DFT results

[HSE06+D3(BJ)] ZrTiS4 (space group P-4m2), P = 8 GPa: theoretical Eg^dir = 1.108 eV
[DFT (PBEsol)] Li2Ag3F6 (space group C2/m), on the lattice of Li2Cu3F6 (remark: doubtful: the average over energy may be far from the value at the Fermi level itself, and can even change the other way): electronic density of states near the Fermi level (within about 0.4 eV) = 0.459 states/eV per atom
[LDA+U] lithium ferrophosphate (space group R-3), under biaxial strain of +4.5% in the (0001) plane (remark: not the ground state): highest spin magnetic moment among all atomic sites = 3.729 μB [lab value: unstrained LiFePO4 (olivine, Pnma): ordered moment = 3.8 μB (for Fe, neutron diffraction)]
[DFT (PBE)] EuCaMn4P4 (space group P2/m), under biaxial strain of +1.6% in the (001) plane: magnetization M = 1.5 μB per atom
[DFT (PBE)] La2HfN2O2 (space group P-6m2): effective mass of electrons = 0.90 m0
[rSCAN] B2 nickel monoaluminide: atomic volume = 12 Å^3/atom [lab value: volume = 11.96 Å³/atom (diffraction)]
[DFT (PBEsol)] Hf2SnGeO8 (space group Immm), P = 5 GPa (remark: without LO-TO splitting): highest phonon wavenumber at q = 0 (without LO–TO splitting) = 806 cm-1
[DFT-LDA] PdNiZn2 (space group P4/mmm): electronic density of states near the Fermi level (within about 0.2 eV) = 0.425 states/eV per atom, mean carrier speed at the Fermi energy = 5.736 10⁵ m/s
[DFT (PBE)] Ba2BiVO6 (space group P4/mmm): magnetization M = 0.1 μB per atom
[DFT (PBEsol)] NbCrCN (space group P3m1): electronic density of states near the Fermi level (within about 0.2 eV) = 0.485 states/eV per atom, mean carrier speed at the Fermi energy = 2.693 10⁵ m/s
[DFT (PBE)] SnSi4C5 (space group P3m1): effective mass of electrons = 0.35 m0
[DFT (PBEsol)] TiNbN2 (space group P-6m2), cell parameters taken from TiMoN2: mean nearest-neighbor separation = 2.133 Å, Nb-site bond length averaged over the 6 nearest neighbours = 2.167 Å
[PBE0@PBE] indium metaphosphate (space group Cc), under biaxial strain of +0.8% in the (001) plane: theoretical energy band gap = 7.0 eV [lab value: unstrained InP3O9 (phase not stated): band gap = 5.6 eV]
[DFT (PBE)] klockmannite copper monoselenide: electronic density of states near the Fermi level (within about 0.4 eV) = 0.331 states/eV per atom
[DFT (PBEsol)] TaNb3N4 (space group C2), ordered C2 structure with 44% unlike-atom pairs: atomic volume = 11 Å^3/atom
[DFT (PBE)] ScAlAs2 (space group I41/amd): theoretical energy band gap = 0.0 eV
[DFT (PBEsol)] cadmium thiogallate (space group Fd-3m), -1.2% [001] uniaxial strain: elastic strain energy = 0.340 meV atom⁻¹, uniaxial stress (tension positive) = -0.417 GPa
[HSE06 hybrid DFT] Sc4AlN5 (space group Immm): theoretical energy band gap = 1.2 eV
[DFT-LDA] SnGeTe2 (space group Pmn21) (remark: without LO-TO splitting): highest phonon wavenumber at q = 0 (without LO–TO splitting) = 170 cm-1
[DFT-LDA] Hf3MoN4 (space group Pmn21), +2.4% [001] uniaxial strain: length of lattice vector a = 5.678 Å, unit-cell edge length b = 5.927 Å, cell length c = 5.280 Å, density = 12.85 g/cm^3, mean nearest-neighbor separation = 2.211 Å, smallest first-neighbour distance of molybdenum = 2.199 Å
[PBE+D2] MnTiCl6, two-dimensional crystal, both in-plane lattice constants changed by +1.2%: highest spin magnetic moment among all atomic sites = 4.219 μB
[MACE-MPA-0+D3(BJ) (machine-learned potential)] CaMg2As2 (space group P-3m1): atomic volume = 23 Å^3/atom [lab value: volume = 23.26 Å³/atom (diffraction)]
[DFT (PBEsol)] vanadium disulfide, two-dimensional crystal, uniaxial strain of +1.5% parallel to the shortest primitive vector: electronic density of states near the Fermi level (within about 0.2 eV) = 0.532 states/eV per atom, spin polarization near the Fermi level = -14.38 %, highest spin magnetic moment among all atomic sites = 0.705 μB, elastic strain energy = 1.597 meV atom⁻¹, in-plane uniaxial stress (+ tensile, − compressive) = 1.358 N/m
[LAK] monoclinic trinickel tetraselenide, under biaxial strain of +1.5% in the (010) plane: electronic density of states near the Fermi level (within about 0.2 eV) = 0.575 states/eV per atom